| Formula | Space group | Case | experiment | Method | Remark | Result |
|---|---|---|---|---|---|---|
| CsCl-type ruthenium monosilicide | Pm-3m | Mn_Si, 1 in 16 | - | r2SCAN+rVV10 | - | DOS near EF (about ±0.4 eV) 0.176 states/eV per atom; near-EF spin polarization 20.53 %; total spin moment ms of the cell 4.334 Bohr magnetons; maximum spin magnetic moment on a single atom 3.819 Bohr magnetons |
| tetragonal Mo1 Ta2 W1 | P4mm | - | - | PET-OMAD-S (machine-learned potential) | - | compression modulus 221 GPa |
| monoclinic Nb1 Ta3 V1(100) surface | C2/m | 13.2 Å film | - | r2SCAN | - | mean NN distance 2.695 Å; geometric slab thickness excluding atomic radii 11.90 Å; shortest interatomic distance d_min 2.594 Å |
| La4BiAsSe2 | P2/m | neutral La vacancy (next to 1 As, 2 Bi and 3 Se), 32-atom cell, from the pure elements | - | r2SCAN | doubtful | E_f 2.86 eV |
| V3C2 | Cmcm | - | - | r2SCAN | - | lattice parameter a 2.920 Å; unit-cell edge length b 9.379 Å; c-axis length 7.082 Å; ρ 6.056 g/cm^3; mean NN distance 1.997 Å; shortest interatomic distance d_min 1.959 Å |
| LaPt3Sn | P2 | Ga substituting for Sn, 1 in 6 | - | HSE06 | - | DOS near EF (about ±0.4 eV) 0.345 states/eV per atom |
| trigonal C1 Hf2 N4(10-11) surface | P-3m1 | 11.3 Å film | - | HSE06 | - | calculated Eg^dir 3.955 eV |
| trigonal Al3 As3 Ga1 P1 | P3m1 | Sb_P, 1 in 4 | - | DD-RSH-CAM | - | calculated widest DOS gap near the Fermi level EF 1.969 eV; calculated energy gap between occupied and unoccupied states 1.969 eV |
| orthorhombic Ir3 Zn1(100) surface | Imm2 | 4.1 Å film | - | r2SCAN | doubtful: it includes the strain energy of another functional's geometry | specific surface energy 2.69 J/m^2 |
| Co3PdNi4 | Pm | - | - | PBEsol | - | lattice parameter a 4.311 Å; unit-cell edge length b 2.513 Å; c-axis length 8.140 Å |
| triclinic Ba2 O10 Ru3 | P-1 | neutral H_i, 30-atom cell | - | r2SCAN | - | DOS near EF (about ±0.4 eV) 0.520 states/eV per atom |
| Sc2Sn3Bi | I41/amd | neutral Sc interstitial, 24-atom cell | - | PBEsol | - | DOS near EF (about ±0.4 eV) 0.521 states/eV per atom |
| orthorhombic Co1 Fe4(001) surface | Fmmm | 9.9 Å film | - | BEEF-vdW | - | total magnetic moment per atom 2.47 μ_B/atom |
| orthorhombic Cu2 Se3 Si1 | Cmc21 | - | - | PBEsol | - | average volume per atom 20.4 Å^3/atom |
| rhombohedral Nb3 Pt2 Ta3 | R32 | - | - | HSE06 | - | DOS near EF (about ±0.4 eV) 0.774 states/eV per atom |
| tetragonal As1 In2 Sb1 | P4/nmm | - | - | HSE06 | doubtful | DOS near EF (about ±0.2 eV) 0.297 states/eV per atom |
| monoclinic Al1 Ga1 Mg1 O4 | Cm | - | - | r2SCAN | - | lattice parameter a 10.03 Å; unit-cell edge length b 5.802 Å; c-axis length 5.802 Å |
| monoclinic scandium niobate(110) surface | C2/m | 3.7 Å film | - | WC | - | EA 3.30 eV |
| Ru5Ni2Al7 | P4/mmm | - | - | PBEsol | - | lattice parameter a 2.973 Å; c-axis length 20.29 Å |
| monoclinic Ba1 Rb2 Se4 Sn2 | C2/m | - | - | SevenNet-l3i5 (machine-learned potential) | - | softest optical mode frequency at q = 0 (negative if unstable) 15.24 cm^-1 |
| tetragonal In1 Ir2 Zr1(100) surface | I4/mmm | 8.6 Å film | - | r2SCAN+D3(BJ)-ATM | - | work function 4.17 eV |
| rhombohedral Li1 Se2 Tb1(11-20) surface | R-3m | 8.1 Å film | - | HSE06 | - | EA 2.76 eV |
| monoclinic beryllium diphosphide | C2/c | Cl_Be (site 2 of 2), 1 in 8 | - | HSE06 | - | calculated widest DOS gap near the Fermi level EF 1.427 eV; calculated energy gap between occupied and unoccupied states 0.000 eV |
| tetragonal In1 Nb2 | I4/mmm | - | - | HSE12s | - | DOS near EF (about ±0.4 eV) 0.615 states/eV per atom |
| tetragonal Pb1 Se1 Sn4 Te4(100) surface | I4/mmm | 6.6 Å film | - | rev-vdW-DF2 | - | work function 4.37 eV |
| cubic Cl6 Fr2 Ni1(110) surface | Fm-3m | 3.6 Å film | - | EV93 | - | EA 5.03 eV |
| orthorhombic aluminum tetraoxycarbide | Cmc21 | P_Al (site 1 of 3), 6.25% P | - | HSE06 | - | lattice parameter a 5.824 Å; unit-cell edge length b 8.388 Å; c-axis length 9.044 Å; mean dopant–neighbour distance over the 4 closest atoms 1.888 Å; volumetric strain based on volume per atom -0.989 % |
| triclinic Bi1 Sb1 Sc2 Te6 | P1 | Y_Sc (site 2 of 2), 1 in 6 | - | r2SCAN+rVV10 | doubtful: it includes the strain energy of another functional's geometry | substitution energy E_sub -0.53 eV |
| monoclinic Br3 Hg2 Te1 | P21/c | neutral Li_i, 24-atom cell | undoped Br3 Hg2 Te1 (P21/c): band gap = 2.03 eV (optical absorption edge) | HSE06+D3(BJ) | - | calculated widest DOS gap near the Fermi level EF 1.168 eV; calculated energy gap between occupied and unoccupied states 1.044 eV; total spin moment ms of the cell 1 Bohr magnetons; maximum spin magnetic moment on a single atom 0.312 Bohr magnetons |
| tetragonal Ge1 Hf2 Nb1(110) surface | P4/mmm | 9.8 Å film | - | r2SCAN | - | calculated energy band gap 0.00 eV |
| monoclinic Rh1 Ru5(100) surface | C2/m | 9.4 Å film | - | MACE-MPA-0 (machine-learned potential) | - | specific surface energy 2.88 J/m^2 |
| hexagonal Ni2 Ti1 | P63/mmc | - | - | HSE06 | - | calculated energy band gap 0.00 eV |